[r2SCAN+U] AgVO3 (space group Pm): atomic volume = 12.4 Å³/atom [lab value: AgVO3 (C2/c): volume 14.08 Å³/atom (diffraction)]
[optB86b-vdW] silver bismuth tungsten oxide Ag₂Bi₄WO₁₀ (space group Pc): atomic volume = 14.9 Å³/atom